First-principles data

[HSE06] ordered Ga0.6Al0.4N (#119), external pressure of 6 GPa: calculated band gap Eg = 4.02 eV [expt.: Ga0.6Al0.4N (alloy, wurtzite, P63mc): band gap = 4.22 eV (film, 295 K, optical transmission)]
[r2SCAN+SOC] CuPt2W (#123), -1.5% (100) biaxial strain: density of states N(E) averaged over approximately EF ± 0.2 eV = 0.414 states/eV per atom, mean Fermi velocity ⟨vF⟩ = 5.539 10⁵ m/s, strain energy per atom = 9.106 meV atom⁻¹, half-trace of the in-plane stress tensor (compression negative) = -7.028 GPa
[r²SCAN] ZnLiRbSe2 (#119): theoretical density = 4.300 g/cm^3, average nearest-neighbor distance ⟨dNN⟩ = 2.738 angstrom, cell parameter a = 4.149 angstrom, unit-cell edge length c = 14.17 angstrom, mean bond length between the Se site and its 4 nearest neighbours = 2.519 angstrom
[SG4] hexagonal GeO2, -1.5% (0001) biaxial strain: lowest zone-center optical phonon frequency (negative if imaginary) = 122.9 cm⁻¹, direction-averaged optical dielectric constant = 3.161, directionally averaged long-wavelength refractive index = 1.778, double refraction (ne − no) = 0.040 [expt.: unstrained GeO2 (P42/mnm): electronic permittivity = 4.1 (in the basal plane); unstrained GeO2 (hexagonal, P3121): size of the birefringence = 0.04; unstrained GeO2 (quartz, P3121): refractive index = 1.735]
[PBEsol] Hf4Al2Si3Ge (Cm): formation energy = -0.67 eV per atom
[PET-MAD-S 1.6 (machine-learned potential)] PtRhHf (#194): atomic volume = 16.3 Å3/atom
[SCAN] Ni3PdIn4 (Im-3m) (remark: doubtful: it includes the strain energy of another functional's geometry): formation energy = -0.18 eV per atom
[HSE06] Sr3BN3 (#123): conduction-band effective mass = 0.33 m₀
[vdW-DF-cx] chalcopyrite CuBSe2 (remark: without LO-TO splitting): ω_max(Γ) = 585 cm⁻¹
[HSE06] 8H-SiC, -0.5% (0001) biaxial strain: calculated lowest direct band-gap energy E_dir = 3.878 eV [expt.: unstrained SiC (3C, F-43m): smallest direct gap = 6.0 eV (298 K)]
[PBEsol] Zn4ScLa (#191): atomic volume = 19.5 Å3/atom
[r2SCAN+SOC] B1 CsF: conduction-band effective mass = 0.42 m₀
[r²SCAN] Ru2MoSc3 (#123): atomic volume = 17.1 Å3/atom
[PBEsol] InPdAu2Cu (#156): density of states N(E) averaged over approximately EF ± 0.2 eV = 0.420 states/eV per atom, VRH shear modulus G = 14.31 GPa, Hill Young's modulus EH = 41.40 GPa, c11 = 153.5 GPa, c12 = 130.1 GPa, c13 = 102.8 GPa
[r²SCAN] SnHg2CdTe4 (#82), with the lattice vectors of CdHg2ZnTe4: lowest zone-center optical phonon frequency (negative if imaginary) = -39.82 cm⁻¹
[PET-OMAD-S+D3(BJ) (machine-learned potential)] Mg3SeO2 (#36): bulk modulus B0 = 92 GPa